First-principles data

Calculations on Cs3AuPbGe3 (cesium gold lead germanide) [P2_1/m] with r2SCAN+rVV10 yield a crystal density of 5.70 g/cm3 and an E_coh of 3.01 eV/atom.

With PBE, we obtain for LaPdSi (lanthanum palladium silicide) [P6_3/mmc] a volume of 23 Å³ per atom.

Calculations on CdGaAlTe4 (cadmium gallium aluminum telluride) [Pc] with r2SCAN yield a formation enthalpy of -0.5 eV/atom.

With r2SCAN, we obtain for PtAl2Te4 (platinum aluminum telluride) [I4/m] a crystal density of 5.93 g/cm3, a decomposition energy (negative if stable) of 113 meV/atom and an E_coh of 3.59 eV/atom.

Calculations on LiMnZnSb2 (lithium manganese zinc antimonide) [I2_12_12_1] with r2SCAN yield a volume of 24 Å³ per atom.

In experiments on MnO2 (rutile, P42/mnm), the ordered moment is 2.34 μB (for Mn, neutron scattering). Calculations on MnO2 (manganese oxide) [Pbcn] with r2SCAN yield a maximum magnetic moment on an individual atom of 2.37 μB, a magnetization of 0.00 T and an E(lowest non-FM order) − E(FM) of -46.7 meV per magnetic atom.

With GW (G₀W₀@r2SCAN), we obtain for ZnBeVN3 (zinc beryllium vanadium nitride) [Cc] a computed electronic band gap of 2.5 eV.

With r2SCAN+rVV10, we obtain for NaLuPd2F8 (sodium lutetium palladium fluoride) [I422] a crystal density of 6.14 g/cm3, a decomposition energy (negative if stable) of 38 meV/atom and an E_coh of 4.48 eV/atom.

With r2SCAN, we obtain for Ru2BeSi [Fm-3m] a volume of 12 Å³ per atom.

With r2SCAN, we obtain for the Pm-Mg-Zn-Bi compound PmMg9Zn6Bi11 [P1] a volume of 30 Å³ per atom.

Calculations on Sc2Mg3Si3O12 [Pnma] with r2SCAN yield a volume of 11 Å³ per atom.

With r2SCAN, we obtain for K2Mn4SnTe3 (potassium manganese tin telluride) [Amm2] a volume of 30 Å³ per atom.

As measured, BaCu2O2 (I41/amd) has a volume of 16.48 Å³/atom (diffraction). Calculations on BaCu2O2 (barium copper oxide) [I4_1/amd] with r2SCAN yield a volume of 16 Å³ per atom.

Calculations on Ca2FeCrO6 (calcium iron chromium oxide) [P2_1/c] with r2SCAN yield a formation enthalpy of -2.5 eV/atom.

With r2SCAN+rVV10, we obtain for Cs2Bi2ZrSe6 (cesium bismuth zirconium selenide) [P-31m] a total magnetic moment per atom of 0.0 μB per atom.

With r2SCAN+U, we obtain for CoCu2SiO5 [C2/m] a maximum magnetic moment on an individual atom of 2.61 μB, a magnetization of 0.00 T and an E(lowest non-FM order) − E(FM) of -9 meV per magnetic atom.

Calculations on SrRuZnP2 (strontium ruthenium zinc phosphide) [P4/nmm] with r2SCAN yield a crystal density of 5.41 g/cm3, a decomposition energy (negative if stable) of 52 meV/atom, an E_coh of 4.16 eV/atom and a DOS at EF of 0.25 per eV per atom.

Calculations on Ba3Ni2O4(PO4)2 [P-3m1] with r2SCAN+U yield a volume of 14 Å³ per atom.

When UO2 (Fm-3m) is measured, the band gap is 2.0 eV (fluorite). With HSE06, we obtain for uraninite (UO2) a computed smallest direct gap of 2.43 eV.

With r2SCAN+rVV10, we obtain for KTlO2 (potassium thallium oxide) [I4/mcm] a total magnetic moment per atom of 0.0 μB per atom.

Calculations on La2MoO6 [I-42m] with r2SCAN+D4 yield a total magnetic moment per atom of 0.0 μB per atom.

With r2SCAN, we obtain for MnAlAs2 (manganese aluminum arsenide) [I-42d] a maximum magnetic moment on an individual atom of 3.91 μB, a magnetization of 0.50 T, a Fermi-level spin polarization magnitude of 100 % and an E(lowest non-FM order) − E(FM) of 67 meV per magnetic atom.

Calculations on MnCs2TeO6 [P-6m2] with r2SCAN+U yield a maximum magnetic moment on an individual atom of 2.55 μB, a magnetization of 0.00 T and an E(lowest non-FM order) − E(FM) of -103 meV per magnetic atom.

In experiments on V3O5 (P2/c), the optical gap is 0.62 eV (monoclinic, low-temperature, below the 430 K transition, optical data) and the density is 4.73 g/cm³. Calculations on Magnéli phase V3O5 [P2/c] with HSE06 yield a computed smallest direct gap of 2.06 eV and a crystal density of 4.73 g/cm3.

Calculations on (C4H8O2)(Br2) [C2/m] with vdW-DF2 yield a formation enthalpy of -0.3 eV/atom.

With r2SCAN+rVV10, we obtain for Rb2K2O3 [C2/m] a crystal density of 3.24 g/cm3, a decomposition energy (negative if stable) of 45 meV/atom and an E_coh of 2.87 eV/atom.

With PBEsol, we obtain for LiMgGaH6 [C2] a computed electronic band gap of 3.0 eV.

With r2SCAN, we obtain for Na2ZnH4 [Fddd] a shear modulus of elasticity of 13 GPa and an E-modulus of 33 GPa.

With r2SCAN+U, we obtain for NaCdCrF5 [Pmmm] a crystal density of 3.25 g/cm3 and a decomposition energy (negative if stable) of 240 meV/atom.

With PBE, we obtain for the Ta-Co-Cu-Al compound Ta4Co2Cu3Al3 [Amm2] a total magnetic moment per atom of 0.0 μB per atom.

With PBEsol+DMFT at 600 K with a fixed double counting, paramagnetic, we obtain for VMnP (vanadium manganese phosphide) [Pnma] (double counting: fixed, kelvin: 600) a gap in the paramagnetic DMFT spectral function of 0.0 eV, an effective mass enhancement from dynamical mean-field theory of 2.6, a coefficient of the T-linear electronic heat capacity per formula unit in DMFT of 34.2 mJ/(mol K²), a largest long-lived local moment along one axis in paramagnetic DMFT of 1.2 μB and a largest single-axis instantaneous local moment from dynamical mean-field theory of 2.23 μB.

With r2SCAN+U, we obtain for FeNiOF3 [P-42_1m] a crystal density of 4.71 g/cm3 and a decomposition energy (negative if stable) of 47 meV/atom.